DFT results

## Hf3Zr (P-6m2)
r2SCAN results
ab-plane electron-phonon resistivity at 300 K: 32.47 μΩ·cm
ρph(300 K) along c: 39.79 μΩ·cm
electron-phonon coupling strength λ: 0.416
electronic mean free path ℓ at 300 K: 4.866 nm

## Ba2SrAg (P4/mmm)
r2SCAN results
ab-plane electron-phonon resistivity at 300 K: 38.19 μΩ·cm
ρph(300 K) along c: 46.57 μΩ·cm
electron-phonon coupling strength λ: 0.276
electronic mean free path ℓ at 300 K: 7.383 nm

## LuNi2B2C (lutetium nickel borocarbide) (I4/mmm), uniaxial [001] strain of +0.5%
PBEsol results
ab-plane electron-phonon resistivity at 300 K: 39.13 μΩ·cm
ρph(300 K) along c: 39.62 μΩ·cm
electron-phonon coupling strength λ: 0.953
electronic mean free path ℓ at 300 K: 3.218 nm
experimental value: unstrained LuNi2B2C (I4/mmm): resistivity = 46.8 μΩ cm (single crystal, in the basal plane, 295 K, in-plane resistivity), resistivity = 36 μΩ cm (single crystal, 300 K, dc transport), electron–phonon coupling constant = 1.14 (single crystal, by McMillan's formula, from Tc and the Debye temperature)

## LaCuAl6 (P4/mmm)
r2SCAN results
ab-plane electron-phonon resistivity at 300 K: 20.27 μΩ·cm
ρph(300 K) along c: 33.50 μΩ·cm
electron-phonon coupling strength λ: 0.287
electronic mean free path ℓ at 300 K: 11.44 nm

## BaCu2P2 (I4/mmm)
r2SCAN results
ab-plane electron-phonon resistivity at 300 K: 21.47 μΩ·cm
ρph(300 K) along c: 42.93 μΩ·cm
electron-phonon coupling strength λ: 0.484
electronic mean free path ℓ at 300 K: 5.659 nm

## SrAgZnGa (R3m), at the lattice parameters of SrPdZnGa
r2SCAN results
ab-plane electron-phonon resistivity at 300 K: 19.48 μΩ·cm
ρph(300 K) along c: 88.62 μΩ·cm
electron-phonon coupling strength λ: 0.590
electronic mean free path ℓ at 300 K: 5.903 nm

## Ti3Mo5 (P4mm)
r2SCAN results
ab-plane electron-phonon resistivity at 300 K: 32.80 μΩ·cm
ρph(300 K) along c: 60.66 μΩ·cm
electron-phonon coupling strength λ: 1.087
electronic mean free path ℓ at 300 K: 3.371 nm

## TaPt6Al (P4/mmm)
PBEsol results
remark: doubtful
ab-plane electron-phonon resistivity at 300 K: 37.26 μΩ·cm
ρph(300 K) along c: 28.16 μΩ·cm
electron-phonon coupling strength λ: 0.112
electronic mean free path ℓ at 300 K: 16.51 nm

## LaMgPd2Zn (I-4m2), at the lattice parameters of SrMgPd2Zn
r2SCAN results
ab-plane electron-phonon resistivity at 300 K: 17.41 μΩ·cm
ρph(300 K) along c: 23.80 μΩ·cm
electron-phonon coupling strength λ: 0.416
electronic mean free path ℓ at 300 K: 7.281 nm

## Ta2Ge (I4/mcm), at the lattice parameters of Hf2Ge
PBEsol results
ab-plane electron-phonon resistivity at 300 K: 133.8 μΩ·cm
ρph(300 K) along c: 73.79 μΩ·cm
electron-phonon coupling strength λ: 1.032
electronic mean free path ℓ at 300 K: 1.685 nm
experimental value: unstrained Ta2Ge (phase not stated): resistivity = 330 μΩ cm (298 K)

## Rh3Al5 (P4mm)
r2SCAN results
ab-plane electron-phonon resistivity at 300 K: 10.16 μΩ·cm
ρph(300 K) along c: 24.52 μΩ·cm
electron-phonon coupling strength λ: 0.349
electronic mean free path ℓ at 300 K: 9.553 nm

## La2Rh3Au (R-3m), at the lattice parameters of La2Rh3Ni
PBEsol results
ab-plane electron-phonon resistivity at 300 K: 34.63 μΩ·cm
ρph(300 K) along c: 32.95 μΩ·cm
electron-phonon coupling strength λ: 0.451
electronic mean free path ℓ at 300 K: 4.056 nm